At the PBEsol level, Ru2N (space group I41/amd, tetragonal) shows a mean density of states in a window of roughly ±0.2 eV centred on E_F of 1.221 states/eV per atom. According to PBEsol, Sc2Sb2Se3Te3 (space group Imm2) has a mean density of states in a window of roughly ±0.2 eV centred on E_F of 0.527 states/eV per atom. According to HSE06, Mo2AlN (space group P63/mmc) has a mean density of states in a window of roughly ±0.2 eV centred on E_F of 0.405 states/eV per atom. At the r2SCAN level, LaYAg3Zn (space group Cm, monoclinic) (-1% (100) biaxial strain) shows a mean density of states in a window of roughly ±0.2 eV centred on E_F of 0.632 states/eV per atom, an elastic strain energy of 1.020 meV/atom and an average of the two in-plane principal stresses (tension taken as positive) of -0.757 GPa. At the PBEsol level, CoCu2Pt2Pd4 (space group Imm2) shows a mean density of states in a window of roughly ±0.2 eV centred on E_F of 1.149 states/eV per atom, a spin polarization ratio near the Fermi energy of -49.40 % and a highest spin moment of any atom of 2.015 μ_B. At the vdW-DF2 level, AlB2-type chromium diboride (space group P6/mmm, hexagonal) (under biaxial strain of +2% in the (0001) plane, other dimensions fixed) shows a mean density of states in a window of roughly ±0.2 eV centred on E_F of 0.762 states/eV per atom, a mean Fermi velocity ⟨v_F⟩ of 2.776 10⁵ m/s, a spin polarization ratio near the Fermi energy of 44.19 % and a highest spin moment of any atom of 1.447 μ_B. In experiments on unstrained CrB2 (hexagonal C32 (AlB2-type), P6/mmm), the ordered moment is 0.5 μB (single crystal, for Cr, neutron scattering). According to r2SCAN, LaPtGa2 (space group Cmcm) has a mean density of states in a window of roughly ±0.2 eV centred on E_F of 0.585 states/eV per atom. According to MVS, In4S3Se2Te (space group Cm, monoclinic) has a mean density of states in a window of roughly ±0.2 eV centred on E_F of 0.095 states/eV per atom. According to vdW-DF3-opt2, MgLaNi2Ga2 (space group P-3m1, trigonal) (+2.4% (0001) biaxial strain) has a mean density of states in a window of roughly ±0.2 eV centred on E_F of 0.663 states/eV per atom and an average of the two in-plane principal stresses (tension taken as positive) of 4.349 GPa. According to N12, TaW2Sn (space group Ama2, orthorhombic) has a mean density of states in a window of roughly ±0.2 eV centred on E_F of 0.456 states/eV per atom. At the SCAN level, TaMo2N3 (space group R32) shows a mean density of states in a window of roughly ±0.2 eV centred on E_F of 0.496 states/eV per atom. At the PBEsol level, HfPdNi2Si4 (space group Pm, monoclinic) (under uniaxial strain of -1.2% in the [001] direction) shows a mean density of states in a window of roughly ±0.2 eV centred on E_F of 0.417 states/eV per atom, an elastic strain energy of 0.286 meV/atom and a uniaxial normal stress (compression negative) of -0.802 GPa.